Computed values

Q: What does HSE06@PBE give for a (010) film of HfSnO₄ (about 7 Å thick ({100} on the underlying tetragonal axes), with Se for the outermost O)?
A: The theoretical band gap is 1.42 eV.

Q: What does PBEsol give for V₂MoO₈ (P2) (remark: doubtful: it relaxed to a cell whose proportions differ from the given one's by over 8%)?
A: The theoretical band gap is 0.77 eV.

Task: estimate the HSE06 result for ferroelectric LiTaO₃.
Answer: theoretical band gap 5.19 eV
In the lab, it shows a band gap of 4.5 eV (UV absorption edge).

Task: estimate the PBEsol result for the (11-20) surface of SnGe2 (P3m1) (4.2 Å film, hydrogen-capped).
Answer: theoretical band gap 1.56 eV

Q: What does HSE06 give for the (001) YNbO₄ surface (P2/c) (13.1 Å film)?
A: The theoretical band gap is 4.92 eV.
Experimentally, bulk YNbO4 (monoclinic fergusonite, C2/c) has a band gap of 4.56 eV (powder, 300 K, diffuse reflectance).

Q: What does GW (G0W0@PBE) give for ordered LiAl₀.₅Ga₀.₅C (P4̄m2)?
A: The theoretical band gap is 1.44 eV.

Task: estimate the HSE06 result for a sheet of Sb₂Te₃ (R3̄m) (2 layers).
Answer: theoretical band gap 0.59 eV
As measured, bulk Sb2Te3 (layered quintuple-layer structure, R-3m) has a band gap of 0.2 eV (scanning tunneling spectroscopy).

Q: What does PBEsol give for the (0001) surface of ScAu3 (P63/mmc) (12.0 Å film)?
A: The theoretical band gap is 0.00 eV.

Q: What does r2SCAN give for ordered Hf₀.₂₅Zr₀.₇₅Ge₀.₅Si₁.₅ (C2)?
A: The theoretical band gap is 0.00 eV.

Task: estimate the PBE result for ordered HfSn₀.₅Si₀.₅O₄ (Pmm2).
Answer: theoretical band gap 3.41 eV

Q: What does LDA give for a (001) film of Sr₂VO₄ (about 13 Å thick)?
A: The theoretical band gap is 0.00 eV.

Task: estimate the r2SCAN result for the (111) L12 Cu₃Au surface (Pm3̄m) (8.8 Å film).
Answer: theoretical band gap 0.00 eV
When bulk Cu3Au (Pm-3m) is measured, the band gap is 0 eV (a metal, no gap).

Q: What does PBE0@PBE give for CdCl₂ (R3̄m)?
A: The theoretical band gap is 5.52 eV.
Measurements on CdCl2 (R-3m) find a band gap of 6.4 eV (single crystal, near-normal-incidence reflectance).

Task: estimate the PBEsol result for the (101̄0) 2H-SiC surface (P6₃mc) (8.0 Å film, hydrogen-capped).
Answer: theoretical band gap 2.81 eV
In experiments on bulk SiC (2H, P63mc), the band gap is 3.3 eV (298 K, indirect, approximate).

Q: What does HSE06@PBE give for the (11-20) surface of wurtzite CdTe (P63mc) (7.0 Å film)?
A: The theoretical band gap is 2.41 eV.
Experiment gives CdTe (P63mc) a band gap of 1.47 eV (film, UV-Vis absorption).

Q: What does LDA give for ordered Cd₀.₂₅Hg₀.₂₅Zn₀.₅S (P3m1)?
A: The theoretical band gap is 0.47 eV.

Task: estimate the PBE0@PBE result for the (010) ordered In₀.₅Al₀.₅N surface (Pmc2₁) (11.6 Å film).
Answer: theoretical band gap 2.66 eV
Experiment gives In0.5Al0.5N (alloy, wurtzite, P63mc) an optical gap of 2.56 eV (film, sputtered on sapphire, degenerate n-type 10^20-10^21 cm-3, Burstein-Moss shifted).

Q: What does HSE06@PBE give for 1T-HfS₂ (P3̄m1)?
A: The theoretical band gap is 1.73 eV.
Experiment gives it a band gap of 2.06 eV (an indirect gap, at 20 K, by optical transmittance and thermoreflectance, on a single crystal).

Task: estimate the WC result for the (11-20) surface of NiTeSe (P3m1) (9.3 Å film).
Answer: theoretical band gap 0.00 eV

Q: What does r2SCAN give for the (110) rock salt CaSe surface (Fm3̄m) (10.4 Å film)?
A: The theoretical band gap is 2.12 eV.
In the lab, bulk CaSe (NaCl structure, Fm-3m) shows a band gap of 3.85 eV (2 K, indirect, X-Gamma).

Task: estimate the PBE+D3(BJ) result for a sheet of SnPtS₂Se₂ (Pm) (2 layers).
Answer: theoretical band gap 0.81 eV

Q: What does LDA give for the (100) TaRe surface (Cmmm) (6.3 Å film)?
A: The theoretical band gap is 0.00 eV.

Q: What does PBEsol give for the (100) ordered Al₀.₂Sc₀.₈N surface (I4/m) (6.9 Å film)?
A: The theoretical band gap is 0.99 eV.

Q: What does PBE give for anatase HfO₂?
A: The theoretical band gap is 4.51 eV.
Experiment gives HfO2 (monoclinic, P21/c) a band gap of 5.7 eV.